{"formula": "tetragonal PtHgPb₄ (100)", "sg": "I422, No. 97", "case": "d_slab = 11.3 Å", "xc": "PET-OMat-S (machine-learned potential)", "surface energy [J/m²]": 0.29}
{"formula": "VCrO₂Cl₂", "case": "two-dimensional (2D) nanosheet", "xc": "DFT-PBE", "mean in-plane Young's modulus of the sheet [N/m]": 102.0, "largest spin moment on one atom [μB]": 2.442, "energy of mixing from CrOCl and VOCl as such sheets [meV/atom]": 7.352}
{"formula": "trigonal CaCd₂As₂ (11-20)", "sg": "P-3m1, No. 164", "case": "d_slab = 6.6 Å", "xc": "PET-MAD-S 1.6+D3(BJ) (machine-learned potential)", "surface energy [J/m²]": 0.96}
{"formula": "trigonal GeSiCSn (11-20)", "sg": "P3m1, No. 156", "case": "d_slab = 5.6 Å", "xc": "rev-vdW-DF2", "work function [eV]": 4.78}
{"formula": "1T-tin diselenide", "case": "two-dimensional (2D) nanosheet, thickness of 2 layers", "xc": "PBEsol+D3(BJ)", "electron affinity [eV]": 5.30, "lab value": "SnSe2 (P-3m1): electron affinity = 5.18 eV (n-type)"}
{"formula": "2H-MoTe2", "sg": "P63/mmc", "xc": "rev-vdW-DF2", "calculated smallest direct gap [eV]": 1.025, "lab value": "smallest direct gap = 1.06 eV (roughly, as the A exciton's energy, at an unstated temperature, by spectroscopic ellipsometry, on exfoliated multilayer flakes)"}
{"formula": "hexagonal GaS (gallium(II) sulfide)", "sg": "P6₃mc, No. 186", "case": "P_S (site 1 of 4), 1 out of 24", "xc": "HSE03", "remark": "doubtful", "net spin moment of the cell [μB]": 1}
{"formula": "rhombohedral ScIn₃O₆", "sg": "R3, No. 146", "xc": "DFT (LDA)", "lattice constant a [Å]": 5.417, "lattice constant c [Å]": 14.36}
{"formula": "ordered Ga₀.₅Al₀.₅Te", "case": "two-dimensional (2D) nanosheet, biaxially strained in-plane by -0.8%", "xc": "DFT-PBEsol", "remark": "doubtful", "ionization potential [eV]": 5.45}
{"formula": "rhombohedral Ge₃C", "sg": "R3m, No. 160", "case": "V_Ge⁰ (next to 1 C), 28-atom host supercell, Ge-rich regime", "xc": "DFT-PBEsol", "remark": "doubtful: it includes the strain energy of another functional's geometry", "formation energy [eV]": 0.58}
{"formula": "trigonal TiS₂ (titanium disulfide)", "sg": "P-3m1, No. 164", "xc": "PBE+D3(BJ)", "formation energy [eV per atom]": -1.41, "lab value": "formation enthalpy = -407.1 kJ/mol, or -1.4064 eV/atom (A (low-temperature solid), 298 K)"}
{"formula": "PdSb2", "sg": "Pa-3", "case": "(001) surface, 9.8 Å film", "xc": "DFT-PBE", "calculated band gap [eV]": 0.00, "lab value": "bulk PdSb2 (Pa-3): band gap = 0 eV (a metal, no gap)"}
{"formula": "cubic W₄GaS₈ (001)", "sg": "F-43m, No. 216", "case": "d_slab = 4.9 Å", "xc": "DFT-PBE", "work function [eV]": 4.37}
{"formula": "rhombohedral ordered In₀.₈Ga₀.₂P₀.₄As₀.₆ (11-20)", "sg": "R3m, No. 160", "case": "d_slab = 4.2 Å", "xc": "DFT-PBEsol", "surface energy [J/m²]": 0.46}
{"formula": "Ti4Si3Ge", "sg": "Fmmm", "case": "Al substituting for Ge, 1 in 4", "xc": "PET-OMat-S (machine-learned potential)", "substitution energy [eV]": 0.04}
{"formula": "orthorhombic ordered Sr₀.₅Ca₀.₅H₂", "sg": "Pmc2₁, No. 26", "xc": "PET-MAD-S 1.6 (machine-learned potential)", "formation energy [eV per atom]": -0.63}
{"formula": "WMoS4", "case": "V substituting for Mo in a sheet, under +2% of biaxial strain in its plane, 25% V", "xc": "PBEsol+U", "remark": "doubtful: the moment doesn't fit the electron count, so bands are partly filled on this k-mesh", "net spin moment of the cell [μB]": 0.859, "largest spin moment on one atom [μB]": 0.886}
{"formula": "orthorhombic Ru₃Pt (100)", "sg": "Imm2, No. 44", "case": "d_slab = 6.8 Å", "xc": "DFT (r2SCAN)", "mean distance to the nearest neighbour [Å]": 2.567, "distance between the film's outermost nuclei [Å]": 5.614, "shortest distance between two atoms [Å]": 2.506}
{"formula": "rhombohedral ZrRuN₂ (11-20)", "sg": "R-3m, No. 166", "case": "d_slab = 5.0 Å", "xc": "DFT-PBE", "mean distance to the nearest neighbour [Å]": 2.139, "distance between the film's outermost nuclei [Å]": 3.205, "shortest distance between two atoms [Å]": 2.110}
{"formula": "orthorhombic ordered Cs₁.₅Rb₀.₅PdBiAs", "sg": "Amm2, No. 38", "xc": "DFT-PBE", "volume [Å³ per atom]": 38.9}
{"formula": "monoclinic ordered Mg₀.₂₅Cd₀.₅Zn₀.₂₅S (010)", "sg": "Cm, No. 8", "case": "d_slab = 10.0 Å", "xc": "DFT-PBEsol", "mean distance to the nearest neighbour [Å]": 2.377, "distance between the film's outermost nuclei [Å]": 8.610, "shortest distance between two atoms [Å]": 2.241}
{"formula": "orthorhombic TiSiGe", "sg": "F222, No. 22", "xc": "PET-OMat-S (machine-learned potential)", "formation energy [eV per atom]": -0.46}
{"formula": "tetragonal Li₂ZnCl₄ (lithium tetrachlorozincate)", "sg": "I4₁/amd, No. 141", "case": "S_Cl, 1 out of 16", "xc": "DFT-PBEsol", "substitution energy [eV]": 2.88}
{"formula": "rutile germanium dioxide (100)", "case": "d_slab = 8.8 Å", "xc": "HSE06@PBE", "calculated band gap [eV]": 4.15, "lab value": "bulk GeO2 (rutile, P42/mnm): band gap = 4.6 eV"}